crystal & symmetry & case & method & remark & result & measured \\
\hline
NaCl-type GaN with Sc substituting 16.7% of the cations & - & stress-free, one quasi-random Ga40Sc8N48 cell & r2SCAN+rVV10 & - & unit-cell edge length a 4.263 angstrom & - \\
orthorhombic Ca$_3$Al$_2$Ge$_2$ & Immm & axes a < b < c & DFT (r2SCAN) & - & lattice parameter along the a axis 4.107 angstrom; unit cell dimension b 4.568 angstrom; cell parameter along the c axis 18.511 angstrom & - \\
NaCl-type Al$_{0.75}$Sc$_{0.25}$N with Zr on 18.8% of cation sites, compensated by 6.25% cation-site vacancies & - & stress-free, one quasi-random Al24Sc12Zr9N48 cell & DFT (LDA) & not checked against measurements & unit-cell edge length a 4.267 angstrom & - \\
wurtzite-type Al$_{0.75}$Sc$_{0.25}$N with zinc substituted on 8.33% and silicon on 8.33% of the cation sites & - & stress-free, one quasi-random Al28Sc12Si4Zn4N48 cell & DFT (LDA) & not checked against measurements & unit-cell edge length a 3.197 angstrom; cell parameter c 4.952 angstrom & - \\
w-Zn$_{0.917}$Mg$_{0.083}$O with a 180° domain wall on (21$\bar{3}$0) & - & an IDB* with a kink every 2½ cells, whose step moves those kinks, one random arrangement of 216 sites & r2SCAN+rVV10 & - & cell length a (monodomain) 3.229 angstrom; c$_{single}$-domain 5.188 angstrom & - \\
layered hexagonal (held flat) AlN with Gd on 8.33% of the cation sites & - & clamped to the wurtzite phase's (0001) plane at +3% biaxial strain, one quasi-random Al44Gd4N48 cell & r2SCAN+rVV10 & not checked against measurements & unit-cell edge length a 3.264 angstrom; cell parameter c 4.390 angstrom & - \\
rutile TiO2 & - & (101) film strained 50% of the way to the lattice of RuO2, space group P21/c, the ideal rutile cell's axes & DFT-PBEsol & not checked against measurements & unit-cell edge length a 4.602 angstrom; unit-cell dimension b 4.530 angstrom; unit-cell edge length c 2.945 angstrom; volume per f.u. 30.70 Å^3; largest departure of a unit-cell angle from 90° 0.5 deg & - \\
tetragonal YRu$_2$P$_2$ & I4/mmm & - & DFT (r2SCAN) & - & lattice parameter along the a axis 4.032 angstrom; cell parameter along the c axis 9.568 angstrom & - \\
antiperovskite Sc3InC & Pm-3m & - & DFT (r2SCAN) & - & lattice parameter along the a axis 4.543 angstrom & a = 4.54 Å (powder) \\
Si-doped o-ZrO$_2$ (Pca2₁) at 6.25% of the cation sites, with the dopants layered in successive adjacent cation planes perpendicular to b & - & stress-free, Zr30Si2O64 cell & DFT (r2SCAN) & not checked against measurements & unit-cell edge length a 5.301 angstrom; cell length b 5.048 angstrom; cell parameter c 5.090 angstrom & - \\
rutile TiO2 with 2 Ga for Ti and 2 interstitial Li in 8 formula units & - & lowest arrangement found, stress-free, space group C2, the ideal rutile cell's axes a ≤ b & r2SCAN+rVV10 & not checked against measurements; functionals give different forms of the rutile cell & unit-cell edge length a 4.835 angstrom; unit-cell dimension b 4.890 angstrom; unit-cell edge length c 2.886 angstrom; volume per f.u. 33.94 Å^3; largest departure of a unit-cell angle from 90° 5.8 deg & - \\
cubic zinc-blende AlN with 2.08% of the cations substituted by B & - & stress-free, one quasi-random Al47BN48 cell & r2SCAN+rVV10 & not checked against measurements & unit-cell edge length a 4.351 angstrom & - \\
rutile TiO2 with 1 Ba for Ti and 2 F for O in 8 formula units & - & lowest arrangement found, stress-free, space group Imm2, the ideal rutile cell's axes a ≤ b & DFT (LDA) & not checked against measurements; the rutile cell is partly reconstructed & unit-cell edge length a 5.018 angstrom; unit-cell dimension b 5.018 angstrom; unit-cell edge length c 2.946 angstrom; volume per f.u. 36.22 Å^3; largest departure of a unit-cell angle from 90° 12.5 deg & - \\
GaN in the flat-layer P6_3/mmc-type hexagonal structure (planarity imposed), 16.7% of cation sites occupied by Lu & - & clamped to the wurtzite phase's (0001) plane at -2% biaxial strain, one quasi-random Ga40Lu8N48 cell & DFT (r2SCAN) & not checked against measurements & unit-cell edge length a 3.207 angstrom; cell parameter c 5.712 angstrom & - \\
calcium and tantalum co-doped GaN, rocksalt phase, at 25% and 12.5% of the cation sites, respectively & - & stress-free, one quasi-random Ga30Ca12Ta6N48 cell & r2SCAN+rVV10 & not checked against measurements & unit-cell edge length a 4.521 angstrom & - \\
rutile TiO$_2$ with 2 Ti replaced by Sc and 1 oxygen vacancy in a supercell of 8 formula units & - & lowest arrangement found, (110) film clamped to the lattice of MoO2, space group Cm, the ideal rutile cell's axes a ≤ b & DFT (LDA) & not checked against measurements; for one orientation of the dopants & unit-cell edge length a 4.932 angstrom; unit-cell dimension b 4.946 angstrom; unit-cell edge length c 2.759 angstrom; volume per f.u. 33.48 Å^3; largest departure of a unit-cell angle from 90° 6.0 deg & - \\
Mg+Hf co-substituted Al$_{0.67}$Sc$_{0.33}$N in the zinc blende structure (cation site fractions: Mg 8.33%, Hf 8.33%) & - & stress-free, one quasi-random Al24Sc16Hf4Mg4N48 cell & r2SCAN+rVV10 & not checked against measurements & unit-cell edge length a 4.607 angstrom & - \\
polar orthorhombic (Pca21) Hf0.5Zr0.5O2 with Cd on 6.25% of the cation sites and compensating vacancies on 3.12% of the O sites & - & stress-free, one quasi-random Hf15Zr15Cd2O62 cell & hybrid DFT (HSE06) & not checked against measurements & unit-cell edge length a 5.258 angstrom; cell length b 5.046 angstrom; cell parameter c 5.110 angstrom & - \\
O-deficient orthorhombic Pca2_1 Hf$_{0.75}$Zr$_{0.25}$O$_2$ with uncompensated vacancies on 3.12% of the O sites & - & stress-free, one quasi-random Hf24Zr8O62 cell & r2SCAN+rVV10 & not checked against measurements & unit-cell edge length a 5.240 angstrom; cell length b 5.029 angstrom; cell parameter c 5.035 angstrom & - \\
perovskite SrTiO3 & - & (110) film at +3% biaxial strain, space group Cc, pseudocubic axes a ≤ b & DFT-PBEsol & not checked against measurements & unit-cell edge length a 3.921 angstrom; unit-cell dimension b 3.921 angstrom; unit-cell edge length c 4.010 angstrom; volume per f.u. 61.57 Å^3; average cation–anion–cation bond angle between linked octahedra 168.2 deg; largest departure of a unit-cell angle from 90° 2.6 deg & - \\
L12 ZrRh$_3$ & - & - & RPBE & - & lattice parameter along the a axis 3.9808 angstrom & a = 3.887 Å (Cu3Au-type, rhodium-rich limit of homogeneity range) \\
wurtzite ZnO with Mg on 16.7% of the cation sites & - & (0001) film at +1% biaxial strain, one quasi-random Zn40Mg8O48 cell & r2SCAN+rVV10 & not checked against measurements & unit-cell edge length a 3.264 angstrom; cell parameter c 5.122 angstrom & - \\
SrTiO$_3$–SrZrO$_3$ perovskite superlattice with (111) orientation & - & 1 and 1 cation planes in turn, stress-free, space group P21/c, pseudocubic axes a ≤ b ≤ c & DFT (LDA) & not checked against measurements & unit-cell edge length a 3.950 angstrom; unit-cell dimension b 3.961 angstrom; unit-cell edge length c 3.961 angstrom; volume per f.u. 61.98 Å^3; average cation–anion–cation bond angle between linked octahedra 160.9 deg; largest departure of a unit-cell angle from 90° 0.1 deg & - \\
GaN in the flat-layer P6_3/mmc-type hexagonal structure (planarity imposed), 4.17% of cation sites occupied by Yb & - & stress-free, one quasi-random Ga46Yb2N48 cell & DFT (LDA) & not checked against measurements & unit-cell edge length a 3.306 angstrom; cell parameter c 4.660 angstrom & - \\
δ-Pd$_2$Al$_3$ & - & - & DFT (r2SCAN) & - & lattice parameter along the a axis 4.218 angstrom; cell parameter along the c axis 5.162 angstrom & a = 4.21, c = 5.15 Å \\
wurtzite AlN doped with In (25% of all cation sites), with the dopants filling adjacent c-planes in sequence & - & stress-free, Al36In12N48 cell & DFT-PBEsol & not checked against measurements & unit-cell edge length a 3.206 angstrom; cell parameter c 5.230 angstrom & - \\
polar orthorhombic (Pca21) HfO2 with Lu on 3.12% of the cation sites and Nb on 3.12% of the cation sites & - & stress-free, one quasi-random Hf30LuNbO64 cell & r2SCAN+rVV10 & not checked against measurements & unit-cell edge length a 5.234 angstrom; cell length b 5.021 angstrom; cell parameter c 5.046 angstrom & - \\
cubic zinc-blende AlN with 20.8% of the cations substituted by Sc & - & stress-free, one quasi-random Al38Sc10N48 cell & r2SCAN+rVV10 & - & unit-cell edge length a 4.469 angstrom & - \\
wurtzite GaN alloyed with Nd at 4.17% of the cation sites & - & stress-free, one quasi-random Ga46Nd2N48 cell & r2SCAN+rVV10 & not checked against measurements & unit-cell edge length a 3.207 angstrom; cell parameter c 5.212 angstrom & - \\
Ga$_{0.75}$Sc$_{0.25}$N in the zinc blende structure with compensating vacancy concentrations of 4.17% on the cation sublattice and 4.17% on the nitrogen sublattice & - & stress-free, one quasi-random Ga34Sc12N46 cell & DFT (LDA) & - & unit-cell edge length a 4.556 angstrom & - \\
layered hexagonal (held flat) Al0.75Sc0.25N with Ga on 8.33% of the cation sites & - & clamped to the wurtzite phase's (0001) plane at -2% biaxial strain, one quasi-random Al32Sc12Ga4N48 cell & DFT-PBEsol & not checked against measurements & unit-cell edge length a 3.164 angstrom; cell parameter c 4.603 angstrom & - \\
8-formula-unit anatase TiO$_2$ cell containing 1 Ba_Ti and 1 oxygen vacancy (V_O) & - & lowest arrangement found, stress-free, space group Cm, the ideal anatase cell's axes a ≤ b & DFT (LDA) & not checked against measurements; the anatase cell is probably only metastable; the anatase cell is partly reconstructed; functionals give different space groups & unit-cell edge length a 3.622 angstrom; unit-cell dimension b 3.838 angstrom; unit-cell edge length c 10.513 angstrom; volume per f.u. 36.19 Å^3; largest departure of a unit-cell angle from 90° 7.9 deg & - \\